Q: What does PET-MAD-S 1.6 (machine-learned potential) give for rock-salt CsF [Fm-3m] (+1.5% biaxial strain in the (001) plane)?
A: The V/N is 27.9 A^3/atom.
Experimentally, unstrained CsF (Fm-3m) has a volume of 27.11 Å³/atom (diffraction).

Q: What does HSE06 give for Ti3Mo2Si2C7 [R3m, No. 160] (under biaxial strain of -1.5% in the (0001) plane)?
A: The V/N is 11.8 A^3/atom.

Task: estimate the r²SCAN result for KRbAgRhF6 [F-43m].
Answer: V/N 16.1 A^3/atom

Task: estimate the r2SCAN+rVV10 result for Ti4NbCo5 [P4/mmm] (at 4.5 GPa).
Answer: V/N 13.1 A^3/atom